Simulation summary

We ran hybrid DFT (HSE06) on S substituting for O (4-fold site) in Cu2ZnSiO4 (C2/m) (1 in 16) (remark: doubtful: it includes the strain energy of another functional's geometry) and found that its substitutional energy is 3.59 eV.
When neutral V_{In} in In-Sn compound In4Sn5 (#139) (27-atom supercell) is calculated with HISS, the near-Fermi-level density of states (DOS, window half-width ≈ 0.4 eV) is 0.407 states/eV per atom.
When neutral V_{Cs} (9-fold site) in cesium iridium fluoride Cs3IrF6 (#12) (30-atom supercell) is calculated with HSE03, the calculated max. energy gap near EF is 3.319 eV and the calculated HOMO-LUMO energy gap ΔEHL is 0.000 eV.
When the (100) surface plane of ordered PbS0.5Se0.5 (#69) (10.6 Å thick) is calculated with hybrid DFT (HSE06), the calculated minimum direct band gap is 0.557 eV. Experimentally, bulk PbS0.5Se0.5 (alloy, Fm-3m) has a band gap of 0.33 eV (300 K).